Simulation summary

With GGA-PBEsol, we obtain for CsPdAu3C6N6 [P312, No. 149] a mean atomic volume of 20.6 Å^3/atom.
Calculations on RuPt2AgCu4 [R-3m, No. 166] (ε_biax = +0.5% in the (11-20) plane) with PET-OMat-S (machine-learned potential) yield a mean atomic volume of 13.8 Å^3/atom.
Calculations on Na2Sb2SeS3 [Pm, No. 6] with GGA-PBEsol yield a mean atomic volume of 23.1 Å^3/atom.
With r2SCAN meta-GGA, we obtain for RuCo2NiAl4 [P4/mmm] (+1.2% biaxial strain in the (100) plane) (remark: doubtful) a mean atomic volume of 12.2 Å^3/atom.
Calculations on Y3PbC [Pm-3m, No. 221] (ε_biax = +1.6% in the (110) plane) with PET-MAD-S 1.6 (machine-learned potential) yield a mean atomic volume of 24.3 Å^3/atom.
With SevenNet-l3i5 (machine-learned potential), we obtain for Ti3MoSi4 [Pm] (-1.5% biaxial strain in the (001) plane) a mean atomic volume of 14.6 Å^3/atom.
With MACE-MPA-0+D3(BJ) (machine-learned potential), we obtain for W3MoSe4Te4 [Cm, No. 8] ([100] axis strained uniaxially by -1%) a mean atomic volume of 22.6 Å^3/atom.
Calculations on K2NiF4-type Ca2GeO4 [I4/mmm] (+1% uniaxial strain along [110]) with vdW-DF-cx yield a mean atomic volume of 12.0 Å^3/atom. In the lab, unstrained Ca2GeO4 (Pnma) shows a volume of 14.46 Å³/atom (295 K, diffraction).
With MACE-MPA-0 (machine-learned potential), we obtain for PbSe2 (lead diselenide) [Pbcn, No. 60] a mean atomic volume of 31.4 Å^3/atom.
With GGA-PBEsol, we obtain for Cs2RbKCd4Sb4 [C2/m, No. 12] a mean atomic volume of 37.1 Å^3/atom.
Calculations on MgHgCd2Te4 [R3m, No. 160] with r2SCAN meta-GGA yield a mean atomic volume of 34.9 Å^3/atom.
With r2SCAN+rVV10, we obtain for BaCaCu4O6 [P21/m, No. 11] a mean atomic volume of 13.7 Å^3/atom.
Calculations on Ni4Cu5Al3 [P3m1, No. 156] with HSE06 hybrid DFT yield a mean atomic volume of 11.7 Å^3/atom.
With GGA-PBEsol, we obtain for Lu6Al2O [Fm-3m] a mean atomic volume of 21.5 Å^3/atom.
With SevenNet-l3i5 (machine-learned potential), we obtain for NaHCl2 [Pnnm, No. 58] a mean atomic volume of 21.4 Å^3/atom.
Calculations on V8Zn [I4/mmm, No. 139] ([100] axis strained uniaxially by +1%) with GGA-PBEsol yield a mean atomic volume of 13.1 Å^3/atom.
With HSE06 hybrid DFT, we obtain for SnBi4S7 [Cm] (-4.5% uniaxial strain along [100]) a mean atomic volume of 26.0 Å^3/atom.
With HISS, we obtain for Co3Al3Si [R-3m, No. 166] a mean atomic volume of 12.1 Å^3/atom.
With HSE06 hybrid DFT, we obtain for La4SbP2Se [P2/m, No. 10] a mean atomic volume of 29.4 Å^3/atom.
Calculations on Ru5RhPt2 [P3m1, No. 156] ([11-20] axis strained uniaxially by +2.25%) with GGA-PBEsol yield a mean atomic volume of 13.9 Å^3/atom.
With SevenNet-l3i5 (machine-learned potential), we obtain for La3Mg4Y [P4/mmm, No. 123] a mean atomic volume of 30.3 Å^3/atom.
With r2SCAN meta-GGA, we obtain for AuRhS2 [P63/mmc, No. 194] a mean atomic volume of 19.0 Å^3/atom.
Calculations on TaNi3 [Pmmn, No. 59] ([100] axis strained uniaxially by +1%) with GGA-PBEsol yield a mean atomic volume of 11.9 Å^3/atom. When unstrained TaNi3 (Pmmn) is measured, the volume is 12.34 Å³/atom (diffraction).
With PET-MAD-S 1.6 (machine-learned potential), we obtain for In2Au4SbBi [Cmme, No. 67] a mean atomic volume of 23.5 Å^3/atom.
Calculations on Hf3PAs [Cmcm, No. 63] with GGA-PBEsol yield a mean atomic volume of 19.0 Å^3/atom.
Calculations on Ba2CaSe3 [P-3m1] with GGA-PBEsol yield a mean atomic volume of 31.7 Å^3/atom.
Calculations on GaSnBi2 [Fm-3m] with rMS-RPBEl yield a mean atomic volume of 26.8 Å^3/atom.
Calculations on Fe4Co4PtNi [Amm2, No. 38] (5 GPa) with GGA-PBEsol yield a mean atomic volume of 11.0 Å^3/atom.
Calculations on CaSnS2 [P4/mmm, No. 123] with GGA-PBEsol yield a mean atomic volume of 23.2 Å^3/atom.
With HSE06 hybrid DFT, we obtain for NbRu5CoAl5 [I-4m2, No. 119] (12 GPa) a mean atomic volume of 12.7 Å^3/atom.
With HSE06 hybrid DFT, we obtain for CdHg2ZnS4 [P3m1, No. 156] a mean atomic volume of 24.4 Å^3/atom.
With GGA-PBEsol, we obtain for CdSn2Se3 [Immm, No. 71] a mean atomic volume of 25.1 Å^3/atom.